DFT results

When a Cd2SSe(11-20) slab [R3m, No. 160] (4.2 Å thick layer) is calculated with HSE06@PBE, the ionization potential (IP) is 6.42 eV.
When a sodium sulfhydrate(100) slab [P2_1/m, No. 11] (11.3 Å thick layer) is calculated with DFT (LDA), the ionization potential (IP) is 5.19 eV.
We ran PET-MAD-S 1.6+D3(BJ) (machine-learned potential) on zirconium silicon sulfide [P4/nmm, No. 129] and found that its average volume per atom is 16.8 A^3/atom. In the lab, it shows a volume of 16.95 Å³/atom (diffraction).
We ran optB88-vdW on an orthorhombic nickel monogermanide(010) slab (5.1 Å thick layer) and found that its N(E) within ~0.4 eV of EF is 0.548 states/eV per atom.
We ran DFT-PBEsol on the (010) surface of SnGe2Te3 [Cm] (4.2 Å film) and found that its CBM depth below vacuum is 3.99 eV.
When P on the O site (site 1 of 2) in SnSiO4 [C222_1, No. 20] (substitution level 1/16) is calculated with DFT-PBE, the energy of substitution is 4.47 eV.
We ran DFT (LDA) on O on the F site in alpha-quartz-type beryllium difluoride (doped with 16.7% oxygen) and found that its total magnetic moment per cell is 1 μ_B and its largest single-site spin moment (m_max) is 0.514 μ_B.
When a free-standing 2D crystal of Sb6STe8 [C2/m, No. 12] (2 monolayers) is calculated with PBE+D3(BJ) (remark: doubtful), the hole conductivity effective mass (directional harmonic mean) is 0.218 mₑ.
When a neutral Al-site vacancy in AlScB2N4 [Pm, No. 6] (32 atoms per supercell, pure elements as reference) is calculated with MACE-MPA-0 (machine-learned potential), the formation enthalpy is 3.07 eV.
When a free-standing 2D crystal of 2H β-gallium monoselenide (3 monolayers) is calculated with HSE06@PBE, the calculated Eg (direct) is 1.997 eV. Experiment gives bulk GaSe (P63/mmc) a smallest direct gap of 1.97 eV (powder, diffuse reflectance).
We ran MACE-MPA-0 (machine-learned potential) on ZrHfSi2O8 [I-4m2, No. 119] and found that its enthalpy of mixing ΔH_mix from the I41/amd end members ZrSiO4 and HfSiO4 is 0.475 meV atom⁻¹.
We ran DFT-PBEsol on a Mo3WN2(100) slab [Imm2, No. 44] (6.3 Å thick layer) and found that its work function is 4.06 eV.